Computed values

- B1 YN, +0.5% biaxial strain parallel to (001): HSE06 cell volume per atom 15 Å³ per atom [measured: unstrained YN (Fm-3m): volume 14.50 Å³/atom (diffraction)]
- In2CuPdAu2 (#115): r2SCAN+SOC cell volume per atom 20 Å³ per atom
- NbZn2Ga (P4/mmm), -2.25% uniaxial strain along [100]: HSE06 cell volume per atom 15 Å³ per atom
- PdMn2Hf3 (#123): HSE06 cell volume per atom 16 Å³ per atom
- Na2ZnMgF6 (#225): r2SCAN cell volume per atom 12 Å³ per atom
- ordered W0.25Mo0.75N (#164): N12 cell volume per atom 10 Å³ per atom
- Nb2YK3O8 (#164): MACE-MPA-0 (machine-learned potential) cell volume per atom 19 Å³ per atom
- GaInAg2Te4 (#82): PET-MAD-S 1.6 (machine-learned potential) cell volume per atom 32 Å³ per atom